DFT results

* IrScYO6 (P-31c, No. 163): r2SCAN meta-GGA rms displacement at 298 K (O, c) 0.087 Å, rms displacement at 298 K (O, perpendicular to c) 0.080 Å
* V4Bi6SrO20 (P-1, No. 2): HSE06 hybrid DFT electronic permittivity 4.69, refractive index 2.17, birefringence 0.102, reflectance below the gap 0.136, electronic polarisability 60.9 Å³ per formula unit
* zinc tungstate (P2_1/c, No. 14), hole carriers: HSE06 + spin-orbit coupling highest power factor over relaxation time (with a coefficient of at least 100 microvolt per K, 300 K) 3.7 ×10¹⁰ W/(m K² s), highest power factor over relaxation time (with a coefficient of at least 100 microvolt per K, 600 K) 21 ×10¹⁰ W/(m K² s)
* Se2S (C2), holes: HSE06 + spin-orbit coupling Seebeck coefficient at 900 K (doping 1e+18 per cm³) 718 μV/K, Seebeck coefficient at 900 K (doping 1e+19 per cm³) 520 μV/K, Seebeck coefficient at 900 K (doping 1e+20 per cm³) 322 μV/K, Seebeck coefficient at 900 K (doping 1e+21 per cm³) 134 μV/K
* ordered InSb0.125As0.875 (F-43m, No. 216): r2SCAN+rVV10 formation energy -0.33 eV/atom
* Na2Ni(SeO4)2·2H2O (P-1, No. 2): r2SCAN+U and HSE06 static dielectric constant 6.8
* digallium tritelluride (I4_1md, No. 109), mobile electrons: HSE06 + spin-orbit coupling highest power factor over relaxation time (with a coefficient of at least 100 microvolt per K, 300 K) 11 ×10¹⁰ W/(m K² s)
* CoAlO3 (R-3): r2SCAN+U mean phonon frequency (Co) 359 cm-1, mean phonon frequency (Al) 425 cm-1, mean phonon frequency (O) 552 cm-1
* (NH4)2NaGaF6 (Fm-3m), holes: HSE06 + spin-orbit coupling (remark: The holes are so heavy that they may hop rather than move in bands, which the calculation assumes) Seebeck coefficient at 300 K (doping 1e+18 per cm³) 839 μV/K, Seebeck coefficient at 300 K (doping 1e+19 per cm³) 641 μV/K, Seebeck coefficient at 300 K (doping 1e+20 per cm³) 443 μV/K, Seebeck coefficient at 300 K (doping 1e+21 per cm³) 245 μV/K
* monoclinic Cu2SiS3 (Cc, No. 9): r2SCAN meta-GGA (remark: signs depend on the cell's orientation) Pockels coefficient (r51) -0.97 pm/V, Pockels coefficient (r13) -0.81 pm/V, Pockels coefficient (r33) -0.64 pm/V, Pockels coefficient (r53) 0.30 pm/V
* Ca2CrTaO6 (P21/c): r2SCAN+U rms displacement at 298 K (Ta, a) 0.052 Å, rms displacement at 298 K (Ta, b) 0.051 Å, rms displacement at 298 K (Ta, c) 0.052 Å, rms displacement at 298 K (O, a) 0.074 Å, rms displacement at 298 K (O, b) 0.076 Å, rms displacement at 298 K (O, c) 0.076 Å
* WMoTe4 (Cmm2), holes: HSE06 + spin-orbit coupling Seebeck coefficient at 600 K (doping 1e+18 per cm³) 585 μV/K, Seebeck coefficient at 600 K (doping 1e+19 per cm³) 387 μV/K, Seebeck coefficient at 600 K (doping 1e+20 per cm³) 198 μV/K, Seebeck coefficient at 600 K (doping 1e+21 per cm³) 70 μV/K
* Cu2Ba2O5 (Pna2_1, No. 33): r2SCAN meta-GGA (remark: signs depend on the cell's orientation) piezoelectric stress coefficient (e15) -0.02 C/m², piezoelectric stress coefficient (e24) -0.06 C/m², piezoelectric stress coefficient (e31) 0.20 C/m², piezoelectric stress coefficient (e32) 0.10 C/m², piezoelectric stress coefficient (e33) 0.26 C/m²
* YAsOSe2 (P4/nmm, No. 129): r2SCAN+rVV10 (remark: has imaginary modes) most imaginary phonon frequency -196 cm-1
* BiMnO5P (P-1, No. 2), at 600 K: r2SCAN+U frequency below which heat is carried (50%) 39 cm-1, frequency below which heat is carried (90%) 234 cm-1
* IrCrZnO6 (P4_2nm, No. 102): r2SCAN meta-GGA rms displacement at 298 K (Zn, c) 0.063 Å, rms displacement at 298 K (Zn, perpendicular to c) 0.079 Å, rms displacement at 298 K (Cr, c) 0.058 Å, rms displacement at 298 K (Cr, perpendicular to c) 0.063 Å, rms displacement at 298 K (Ir, c) 0.049 Å, rms displacement at 298 K (Ir, perpendicular to c) 0.052 Å
* ordered TiGe0.5Si1.5 (Pmmn, No. 59): r2SCAN meta-GGA resistivity rise at 300 K 0.43 % per K, resistivity at 77 K 1.4 μΩ cm, resistivity of 8nm wire along best of three axes at 300 K 33 μΩ cm, current weighted mean free path at 300 K 14 nm, Drude lifetime at 300 K 28 fs, electronic thermal conductivity by Wiedemann Franz at 300 K 38 W/(m K)
* Tm2BaO4 (Pnma, No. 62): r2SCAN meta-GGA mean on site force constant (Ba) 132 N/m, mean on site force constant (Tm) 239 N/m, mean on site force constant (O) 145 N/m
* InGeSe3 (P-31m, No. 162): r2SCAN + spin-orbit coupling (remark: The undoped crystal's own electrons and holes change the coefficient by 10 μV/K or more up to 10¹⁸ per cm³ at 900 K, and the second set's often at heavier doping and lower temperature too. Those values hang on the gap, and on giving electrons and holes the same relaxation time. r2SCAN usually makes a gap too narrow. HSE06 gives these bands a gap of 1.38 eV) undoped conductivity over relaxation time (600 K) 0.00030 ×10¹⁸ per Ω m s, undoped conductivity over relaxation time (900 K) 0.015 ×10¹⁸ per Ω m s
* Th3P4-type La3Se4: r2SCAN meta-GGA plasma energy 2.0 eV, root mean square Fermi speed 0.19 ×10⁶ m/s, states of both spins at Fermi level 1.18 per eV per atom, electron phonon coupling lambda 1.56, transport electron phonon coupling 1.49, phonon energy below which half of the transport coupling lies 9.2 meV; vs expt.: electron–phonon coupling constant = 0.87 (by McMillan's formula, Tc and heat capacity)
* ordered Ga0.5Al0.5N (Pmc2_1, No. 26): r2SCAN meta-GGA thermal expansion at 300 K (a) 3.4 ppm/K, thermal expansion at 300 K (b) 3.6 ppm/K, thermal expansion at 300 K (c) 3.2 ppm/K
* Hf5Te4 (I4/m, No. 87), at 300 K: r2SCAN meta-GGA frequency below which heat is carried in 100 nm grains (50%) 51 cm-1, frequency below which heat is carried in 100 nm grains (90%) 118 cm-1
* Cd2Sn2AsP3 (C2), electrons: r2SCAN + spin-orbit coupling (remark: The undoped crystal's own electrons and holes change the coefficient by 10 μV/K or more up to 10¹⁸ per cm³ at 900 K, and the second set's often at heavier doping and lower temperature too. Those values hang on the gap, and on giving electrons and holes the same relaxation time. r2SCAN usually makes a gap too narrow. HSE06 gives these bands a gap of 0.99 eV) highest power factor over relaxation time (with a coefficient of at least 100 microvolt per K, 900 K) 5.0 ×10¹⁰ W/(m K² s)
* Ni4HoAs2 (P4_2/mnm, No. 136): r2SCAN meta-GGA resistivity rise at 300 K 0.36 % per K, resistivity at 77 K 5.9 μΩ cm, resistivity of 8nm wire along best of three axes at 300 K 33 μΩ cm, current weighted mean free path at 300 K 4.8 nm, Drude lifetime at 300 K 15 fs, electronic thermal conductivity by Wiedemann Franz at 300 K 19 W/(m K)